rev-vdW-DF2 run on Na₂In₂GeS₆ in Cc finished: formation energy = -0.78 eV atom⁻¹
vdW-DF-cx run on AlB2-type CrB2 in P6/mmm finished: formation energy = -0.37 eV atom⁻¹; vs experimental value: formation enthalpy = -129.8 kJ/mol (hexagonal)
vdW-DF3-opt2 run on 3R-ZrCl₂ in R3m finished: formation energy = -1.92 eV atom⁻¹; vs experimental value: ZrCl2 (phase not stated): formation enthalpy = -120 kcal/mol, or -1.73 eV/atom (single crystal, 298.15 K)
MS2 run on HfAu in P4/nmm finished: formation energy = -0.57 eV atom⁻¹
LAK run on monoclinic HfO₂ in P2₁/c finished: formation energy = -3.83 eV atom⁻¹; vs experimental value: formation enthalpy = -1113 kJ/mol (monoclinic, 298 K)
GGA-PBE run on Cr3Si-type Nb₃Al finished: formation energy = -0.19 eV atom⁻¹; vs experimental value: formation enthalpy = -77 kJ/mol (powder, 298 K, Knudsen effusion vapour pressure)
GGA-PBEsol run on LiCu₃TiS₄ in P4̄3m finished: formation energy = -0.86 eV atom⁻¹
vdW-DF-cx run on CrB-type PrNi finished: formation energy = -0.29 eV atom⁻¹; vs experimental value: formation enthalpy = -56.2 kJ/mol (298 K, high temperature calorimetry)
PBE+D3 run on spinel ZnGa₂O₄ finished: formation energy = -1.82 eV atom⁻¹
vdW-DF2 run on cubic CdSe in F4̄3m finished: formation energy = -0.62 eV atom⁻¹; vs experimental value: CdSe (wurtzite, P63mc): formation enthalpy = -34.6 kcal/mol (298 K)
HSEsol run on TiCl₄ in P2₁/c finished: formation energy = -1.73 eV atom⁻¹
GGA-PBEsol run on K₂EuGeSe₅ in P2₁/c finished: formation energy = -1.04 eV atom⁻¹
OFR2 run on ZrPt in Cmcm finished: formation energy = -1.19 eV atom⁻¹; vs experimental value: formation enthalpy = -190 kJ/mol
RPBE run on Na₂CdSnS₄ in C2 finished: formation energy = -0.79 eV atom⁻¹
rev-vdW-DF2 run on CsCl-type CsAu in Pm3̄m finished: formation energy = -0.37 eV atom⁻¹
OFR2 run on Heusler Ru2MnGa in Fm-3m finished: formation energy = -0.29 eV atom⁻¹